r²SCAN predicts that SnTi8GeN4O2 (No. 44) has an atomic volume of 11.6 A^3/atom. r²SCAN gives Zn6SSeTe4 (No. 8) an atomic volume of 27.0 A^3/atom. GGA-PBEsol predicts that GaAuCu2Se4 (No. 121) (-1% biaxial strain in the (100) plane) has an atomic volume of 21.9 A^3/atom. HSE predicts that C15 Co2Zr (No. 227) (+1.5% biaxial strain in the (001) plane) has an atomic volume of 13.3 A^3/atom. As measured, unstrained Co2Zr (Fd-3m) has a volume of 13.89 Å³/atom (diffraction). r²SCAN predicts that HgCd3Te4 (No. 7) has an atomic volume of 35.3 A^3/atom. GGA-PBEsol predicts that wurtzite ZnS has an atomic volume of 19.3 A^3/atom. In experiments on it, the volume is 19.81 Å³/atom (diffraction). GGA-PBEsol gives SnMnTl4F12 (No. 166) (at 4 GPa) an atomic volume of 15.2 A^3/atom. r²SCAN gives Mo5Mn4V (No. 123) (remark: doubtful: a missing or small moment may come from starting with too little spin, or none) an atomic volume of 13.3 A^3/atom.